* NaLa2TaO6 (space group P21/c): CHGNet 0.3.0 (machine-learned potential) cell volume per atom 14.2 Å3/atom
* YTiPt (space group P4/nmm): DFT-r2SCAN density of states N(E) averaged over approximately EF ± 0.2 eV 1.020 states/eV per atom, free-carrier plasma energy averaged over all directions 3.365 eV, unscreened plasma energy in the basal plane 3.559 eV, Drude ħω_p (c-axis component) 2.941 eV, ρ × λ (directional average) 13.48 10⁻¹⁶ Ω m², ρλ perpendicular to the c-axis 12.83 10⁻¹⁶ Ω m²
* NbW3 (space group Immm), at 2 GPa: DFT-r2SCAN cell length a 3.186 angstrom, cell length b 4.510 angstrom, lattice parameter c 9.032 angstrom, mass per unit volume 16.49 g/cm^3, average nearest-neighbor distance 2.748 angstrom, shortest center-to-vertex distance in the W coordination polyhedron 2.744 angstrom
* delafossite AgInO2 (space group R-3m): MACE-MPA-0 (machine-learned potential) cell volume per atom 15.6 Å3/atom; vs experiment: volume = 14.63 Å³/atom (diffraction)
* Li4Ba2Ca2Sb3As (space group Cm): DFT-HSE06 calculated band gap 0.95 eV
* Pd4AuSn (space group C2/m), +0.75% uniaxial strain along [001]: SOGGA density of states N(E) averaged over approximately EF ± 0.2 eV 0.426 states/eV per atom, elastic strain energy 0.370 meV atom⁻¹, uniaxial stress (+ tensile, − compressive) 0.978 GPa
* tetragonal PtS, at 3 GPa: HSEsol cell volume per atom 17.8 Å3/atom; vs experiment: PtS (P42/mmc) at ambient pressure: volume = 18.36 Å³/atom (diffraction)
* beta-GaSe (space group P63/mmc), +1.5% uniaxial strain along [1-100]: rVV10 frequency of the lowest Γ-point optical mode (negative values denote imaginary frequencies) 17.12 cm^-1